Simulation summary

Sc10Ga3Te3 (P-62m) / r²SCAN / net magnetization 0.00 μB per atom
V₂Mn₂BaO₈ (R3̄) / r²SCAN+U / bandgap pressure coefficient α_P -20.2 meV/GPa / calculated derivative of the band gap with respect to ln V 1.31 eV / calculated direct-gap volume deformation potential a_V 1.30 eV / logarithmic volume derivative of the magnetic moment 0.06 / bulk modulus −V(∂P/∂V) 65.2 GPa
Zn₅Tm (P6₃/mmc) / r²SCAN / elastic stiffness C11 167 GPa / elastic stiffness C12 61.5 GPa / elastic stiffness C13 48.2 GPa / elastic stiffness C33 175 GPa / elastic stiffness C44 45.5 GPa
Y₄AsTe₃ (Cmmm) / r²SCAN+rVV10 / tellurium 5s band centre (filled states only, Fermi level at zero) -12.77 eV / number of 5p electrons per tellurium atom in filled states 4.6 / tellurium 5p band centre (filled states only, Fermi level at zero) -4.42 eV
C₂O₃F₆ (P1̄) / r²SCAN+rVV10 / average partial charge on carbon by Bader partitioning 2.51 e / average partial charge on oxygen by Bader partitioning -0.35 e / average partial charge on fluorine by Bader partitioning -0.66 e
AlTi₂N (R3̄m) / r²SCAN / N(E_F) 0.44 per eV per atom
AgScLa₂ (P4mm) / r²SCAN / maximum ρλ over the transport axes 120 ×10⁻¹⁶ Ω m²
KMnF3 (Pnma) / r²SCAN+U / atomic volume 14.7 Å³ per atom; vs expt.: KMnF3 (Pm-3m): volume 14.65 Å³/atom (293 K, diffraction)
IrRhCaP₂ (P3₂21) / r²SCAN+SOC / energy separation of the spin-split valence bands 100 meV / spin-orbit-induced spin splitting in the conduction band 83 meV / SOC-induced spin-splitting parameter α (conduction band) 0.91 eV Å
AlAgF₅ (Immm) / r²SCAN / silver electric field gradient (V_zz) 24.0 ×10²¹ V/m² / quadrupole asymmetry parameter for silver 0.16 / aluminum electric field gradient (V_zz) -0.96 ×10²¹ V/m² / quadrupole asymmetry parameter for aluminum 0.94 / size of the Al NMR quadrupolar coupling C_Q 3.41 MHz / highest zero-field quadrupole resonance frequency of the Al nuclei 0.910 MHz
ScTl₂F₅ (C2/c) / r²SCAN / atomic volume 17.9 Å³ per atom
Ag₄Y₃Ge₂Si₂ (Immm) / r²SCAN / ΔH_f -0.56 eV/atom